Computed values

* In3GaAlAs5 [R3m]: HSE06 hybrid DFT calculated band-gap energy 0.66 eV
* Cs₂O₈IBr [I-4m2]: DFT-LDA calculated band-gap energy 1.74 eV
* ZnNa₄AsP [R3m]: SCAN calculated band-gap energy 1.11 eV
* InAlCu₂SeSTe₂ [P1]: PBE0 calculated band-gap energy 2.01 eV
* BiNiLa [F-43m], +2.4% shear strain between [001] and [110]: WC calculated band-gap energy 0.34 eV
* Cd4Hg2S4TeSe [P1], +4.5% biaxial strain in the (001) plane, other dimensions held: PBEsol0 calculated band-gap energy 1.47 eV
* GaAs [P4₂/mnm]: r2SCAN meta-GGA calculated band-gap energy 0.99 eV [measured: GaAs (cubic, F-43m): band gap 1.4 eV (298 K)]
* AgRu₃NbTi [Amm2]: optB88-vdW calculated band-gap energy 0.00 eV
* Ag₂LaSrSb₂ [P-3m1]: r2SCAN meta-GGA calculated band-gap energy 0.00 eV
* InGa3AlSb5 [R3m], +2% biaxial strain in the (0001) plane, other dimensions held: HSE06 hybrid DFT calculated band-gap energy 0.27 eV
* GaBP2 [P-4m2], at 4 GPa: GW (G0W0 from r2SCAN) calculated band-gap energy 1.27 eV
* Na2NiPd2Se4 [Fmmm]: HSE06 hybrid DFT calculated band-gap energy 0.90 eV
* In₂H₂O₂SeS [Pm]: HLE16 calculated band-gap energy 1.99 eV
* Ga₅P₃As₂ [I-4m2]: HSE06 hybrid DFT calculated band-gap energy 2.08 eV [measured: GaAs0.4P0.6 (alloy, F-43m): band gap 2.1 eV (300 K)]
* PtLa₂Si₃ [Imm2]: HISS calculated band-gap energy 0.00 eV
* Al₂Ca₃O₆ [I4/mmm], at 6 GPa: MN12-SX calculated band-gap energy 4.30 eV